First-principles data

Na2AuH3 (space group Immm) by r2SCAN => energy of formation -0.15 eV/atom
LiBeSb (space group P6_3mc) by a learned potential, harmonic, on a structure that the potential relaxed and DFT didn't => lowest optical phonon at Γ (negative if imaginary) by a learned potential 97 cm⁻¹, highest phonon at Γ without the LO shift by a learned potential 470 cm⁻¹, lowest phonon among the waves that double the cell (negative if imaginary) by a learned potential 70 cm⁻¹, most imaginary phonon (negative, or 0 if there is none) by a learned potential 0 cm⁻¹, top of the phonon spectrum by a learned potential 518 cm⁻¹, mean phonon frequency by a learned potential 274 cm⁻¹
Eu3SbN (space group Pm-3m) by r2SCAN => volume 25.2 Å³/atom
sodium superoxide (space group Immm) by r2SCAN => volume 12.8 Å³/atom; vs measured: NaO2 (Pnnm): volume 13.53 Å³/atom (diffraction)
CoNi (space group R-3m) by r2SCAN => density 9.22 g/cm³, energy above competing phases 26 meV/atom, cohesive energy 4.68 eV/atom, states at Fermi level 0.91 per eV per atom
LaHfBO5 (space group C2) by PBE => density 6.41 g/cm³, energy above competing phases 97 meV/atom, cohesive energy 7.19 eV/atom
NaScSe2 (space group R-3m) by HSEsol => volume 22.4 Å³/atom
Cs2AgAu (space group Fm-3m) by HSE06 => calculated band gap 0.14 eV
CaYCo2O6 (space group Imm2) by r2SCAN => volume 10.1 Å³/atom
iron(II) bromide (space group Pnma), element: Fe by r2SCAN+U (U by linear response) => band gap by r2SCAN with its own U alone 4.09 eV
Ag2BaSnS4 (space group I222) by r2SCAN+rVV10 => bulk modulus 43 GPa
triclinic magnesium pyroborate by HSE06 => calculated band gap 7.25 eV
Ba2ThSe6 (space group I4_1/amd), without spin polarization by r2SCAN+rVV10 => energy of formation -1.79 eV/atom
KFeSb (space group P4/nmm) by r2SCAN+rVV10 => largest atomic moment 3.12 μB, magnetisation 0.00 T, lead of parallel spins over the best other order -311 meV per magnetic atom
RbCrCl3 (space group Pm-3m) by PBE => energy of formation -1.42 eV/atom
KRuF6 (space group R-3) by r2SCAN => spin polarisation of a current along its best direction 0.0 %, largest altermagnetic splitting 0.00 eV, mean altermagnetic splitting 0.000 eV
Li4Ni3Fe4O11 (space group Cm) by r2SCAN+U => density 4.99 g/cm³, energy above competing phases 23 meV/atom
Ta2O3Br4 (space group I4_132) by r2SCAN => net moment 0.00 μB/atom
AgInZr2S6 (space group P-31m) by HSE06 => volume 23.1 Å³/atom
SrCrO2 (space group Cmcm) by r2SCAN => largest atomic moment 2.76 μB, magnetisation 0.00 T, lead of parallel spins over the best other order -247 meV per magnetic atom
Nb6RhIr (space group Pm-3) by r2SCAN => density 10.37 g/cm³, energy above competing phases 0 meV/atom, cohesive energy 6.80 eV/atom, states at Fermi level 0.55 per eV per atom
Rb3MgH5 (space group I4/mcm) by r2SCAN => energy of formation -0.30 eV/atom
LiPN2 (space group Pna2_1) by an optimally tuned hybrid (PBE-based) => calculated excess of the least direct gap over the band gap, by the optimally tuned hybrid 0.31 eV, tuned share of exact exchange at short range 27.7 %, spread of the Wannier function that it's tuned on 1.97 Å²
LaAuPb (space group P63/mmc) by r2SCAN => net moment 0.00 μB/atom
TaOsIrBe (space group F-43m) by r2SCAN => density 17.08 g/cm³, cohesive energy 7.26 eV/atom, states at Fermi level 0.01 per eV per atom
VI2 (space group Pbcn) by r2SCAN+U+rVV10 => largest atomic moment 2.70 μB, magnetisation 0.37 T, lead of parallel spins over the best other order 5 meV per magnetic atom
barium tungstate (space group I4_1/amd) by PBE => volume 19.8 Å³/atom
NiMnSiO5 (space group C2/c) by r2SCAN+U => volume 10.5 Å³/atom
Cs4TlMnS4 (space group I222) by PBE => energy of formation -0.88 eV/atom
Bi3O2Cl2F3 (001) surface (space group P-1) by r2SCAN+rVV10 => surface energy 0.28 J/m2
AgAuTe4 (space group P2/c) by HSE06 => calculated band gap 0.09 eV; vs measured: band gap 0 eV (metallic, no gap)
Cu2ZnBr4 (space group I-42m) by HSE06 => calculated band gap 2.87 eV